Simulation summary

crystal & symmetry & case & theory & remark & result & measured \\
\hline
3R-CuInO$_{2}$ & - & +1% [0001] uniaxial strain & r²SCAN & without LO-TO splitting & highest-frequency Γ mode without LO–TO splitting 658 cm^-1 & unstrained CuInO2 (3-layer polytype, R-3m): highest zone-centre phonon = 678 cm⁻¹ (powder, Raman) \\
GeSb2SeTe3 & R3m & - & r2SCAN+rVV10 & - & heat of formation -0.12 eV/atom & - \\
NiAs-type SnCu & - & - & HSE & - & DOS within ~0.2 eV of E$_{F}$ 0.259 states/eV per atom; average electron speed at the Fermi level 13.49 10⁵ m/s & - \\
Cs2PdBr4 & I4/mmm & on the lattice of Rb2PdBr4 & r²SCAN & without LO-TO splitting & highest-frequency Γ mode without LO–TO splitting 244 cm^-1 & - \\
Ta$_{2}$O$_{5}$ & No. 59 & -2% [001] uniaxial strain & HSE & - & computed band gap 3.71 eV & Ta2O5 (phase not stated): band gap = 4.0 eV (n-type) \\
TaRhSn & F-43m & - & HSE & - & frequency of the lowest Γ-point optical mode (negative values denote imaginary frequencies) 165.8 cm^-1 & - \\
InSn & No. 123 & under 1 GPa & GGA-PBEsol & - & mean atomic volume 25.6 Å3/atom & - \\
C54 TiGe2 & Fddd & -1% biaxial strain in the (001) plane & LDA & - & DOS within ~0.2 eV of E$_{F}$ 0.351 states/eV per atom; E$_{strain}$ 2.591 meV per atom; mean biaxial stress (tension positive) -2.661 GPa & - \\
PbSiGe$_{2}$ & No. 12 & +3% [010] uniaxial strain & r²SCAN & - & frequency of the lowest Γ-point optical mode (negative values denote imaginary frequencies) 35.12 cm^-1 & - \\
CuBrCl & No. 11 & in the AgBrCl lattice & rVV10+SOC & - & DOS within ~0.2 eV of E$_{F}$ 0.585 states/eV per atom; maximum spin magnetic moment on a single atom 0.375 Bohr magnetons; maximum absolute local orbital moment 0.018 Bohr magnetons & - \\
NOCl & No. 14 & under 6 GPa & PET-MAD-S 1.6+D3(BJ) (machine-learned potential) & - & mean atomic volume 14.8 Å3/atom & - \\
RuCu$_{2}$Al$_{3}$ & No. 123 & - & LDA & - & DOS within ~0.2 eV of E$_{F}$ 0.201 states/eV per atom & - \\